- gas-phase electron-impact dissociative ionization GeH₃I + e⁻ → H⁺ + GeH₂I + 2e⁻: B2GP-PLYP-D3(BJ)//ωB97X-D3(BJ) (remark: not checked against measurements) reaction threshold energy from thermochemistry at 0 K 16.94 eV
- P substituting for Ir at the metastable form of the coincidence interface of IrAl(110) with O-terminated α-quartz SiO2(0001), one solute atom per 1.27 nm², matched at 10:6 surface cells, rotated by 0°, SiO2 strained by 1.4% and -0.6%: DFT (r2SCAN) (remark: not checked against measurements; an idealized interface, with no sites tried inside the SiO2; the partner has distorted; the clean interface may be only metastable; the host has moments that may be an artifact; the conductor would break within itself first; the fracture surfaces are metastable; the bare oxygen-rich face may have a lower form) E_seg^FS, substitutional solute from bulk IrAl to the IrAl fracture surface (negative = bound) -5.36 eV
- 3C-SiC in F-43m, interstitial Al: HSE06 + a hydrogenic model with r2SCAN's band mass (remark: a lower state may be missing; a less sure level; may be too deep; this method missed its lab check) trap level E_t − E_v (0/+) 2.19 eV, donor ionization energy (0/+) 0.04 eV
- gaseous HfI(NMe2)3, name: tris(dimethylamido)iodohafnium: r2SCAN-D4//ωB97X-D3(BJ) (remark: not checked against measurements; the ion is at best metastable; a dipole-bound anion wouldn't show in this basis) adiabatic electron affinity E_ea -0.14 eV
- C2 Lu1 Ni1 in Amm2, lattice constants ordered as a < b < c: DFT (r2SCAN) (remark: the lattice has imaginary phonons at 295 K in one or more functionals) lattice constant a 3.461 Å, cell parameter along the b axis 4.456 Å, c-axis lattice parameter 5.923 Å; vs expt.: a = 3.451, b = 4.479, c = 5.986 Å (single crystal, 298 K, single-crystal XRD, on the paper's own axes)
- PO* → O* + P* on Al/Rh-terminated RhAl(110): harmonic transition-state theory on RPBE//rev-vdW-DF2 log10 of the forward rate constant in s⁻¹ at 200 °C 5.5, log10 of the forward rate constant in s⁻¹ at 300 °C 6.8, log10 of the forward rate constant in s⁻¹ at 400 °C 7.7, log10 of the backward rate constant in site⁻¹ s⁻¹ at 300 °C and unit coverages 7.6
- magnesium-doped wurtzite ZnO (50% of cation sites), (0001) film, equibiaxial strain +3%, one SQS realization, cell contents Zn₂₄Mg₂₄O₄₈: DFT (r2SCAN) (remark: not checked against measurements) k_t² 42.5 %
- a 5-atom Cu cluster on a free monolayer of MoS2, with one top S in 16 missing, unreacted with the surface: r2SCAN+rVV10 (remark: this method missed its lab check; the flat form isn't level) energy of the heaped or upright form less the flat-lying form -0.83 eV
- gaseous Y(NH2), name: amidoyttrium: PBE0-D3(BJ)//ωB97X-D3(BJ) (remark: not checked against measurements) VIE 5.90 eV, adiabatic ionization energy (AIE) 5.87 eV
- substitutional nitrogen impurity (N_O) in an amorphous oxide of In and Ga in the atomic ratio 1:5, at an O site with original Ga–O bond lengths of 1.84, 1.90 and 1.98 Å: HISS (remark: a learned potential made the glass; not checked against measurements, and a related check on crystals missed; a single hole may be bound too weakly; one site in one model; includes a lasting rearrangement of the glass) defect correlation energy U_eff -0.05 eV
- amorphous In-Ga-Zn oxide (In:Ga:Zn = 3:1:1), O atom (bonded to 3 In and 1 Zn; 3.46 Å from the defect) at interstitial H (charge -1; as H on metal; nearest metals Ga at 1.6 Å, Ga at 2.1 Å, Ga at 3.1 Å, In at 3.2 Å and In at 3.2 Å): DFT (r2SCAN) (remark: such values missed their lab check; a learned potential made the glass; usually not the lowest form at this charge) ¹⁷O quadrupole coupling C_Q (eQV_zz/h) 2.86 MHz, electric-field-gradient (EFG) asymmetry η 0.75
- zinc-blende indium monoarsenide, substitutional S on the As site, q = +1: DFT (r2SCAN) S off-site displacement Δr 0.00 Å
- Ga2 Pd1 Y1 in Cmcm, r²SCAN meta-GGA geometry, axes labelled b, c, a from longest to shortest: HSE06 + Boltzmann transport with a constant mean free path (remark: the same calculation in r2SCAN missed its lab check) ordinary Hall coefficient R_0 at 295 K in a weak field parallel to a (negative for electron-like carriers) 3.20 ×10⁻¹⁰ m³/C, ordinary R_H (B ∥ b, B → 0, 295 K) 5.47 ×10⁻¹⁰ m³/C, normal Hall coefficient at 295 K in a weak magnetic field parallel to c (negative for n-type conduction) 3.57 ×10⁻¹⁰ m³/C, ordinary R_H at 295 K (low-field limit, directional average, negative if electron-like) 4.08 ×10⁻¹⁰ m³/C
- clean Mo(110) surface, reaction Hf(NMe2)4 → Hf(NMe2)3* + NMe2* (Hf(NMe2)4 = tetrakis(dimethylamido)hafnium), cell footprint 1.12 nm², gas pressure set to 10 Pa: transition-state theory on rev-vdW-DF2//r2SCAN+rVV10 (remark: this method missed its lab check on sticking probabilities; a higher saddle may lie on the way; the product can fall back, so it assumes a further step that takes 1 s; with estimated vibrations) common logarithm of the net per-site reaction rate in s⁻¹ at 150 °C, competition from other reactions ignored 2.9, common logarithm of the net per-site reaction rate in s⁻¹ at 250 °C, competition from other reactions ignored 2.4, common logarithm of the net per-site reaction rate in s⁻¹ at 350 °C, competition from other reactions ignored 2.0, common logarithm of the net per-site reaction rate in s⁻¹ at 450 °C, competition from other reactions ignored 1.8
- TaNCl₂* → TaNCl* + Cl* on the N-terminated ε-TaN(10-11) surface: RPBE//rev-vdW-DF2 (remark: this method puts whole depositions too far uphill) energy of reaction with all species adsorbed separately -0.10 eV
- adsorbed Ir(CH₂CHCCH₂) on Ir(111): rev-vdW-DF2 (remark: this method missed its lab check) formation energy relative to Ir(s), CH₄(g) and H₂(g) 4.42 eV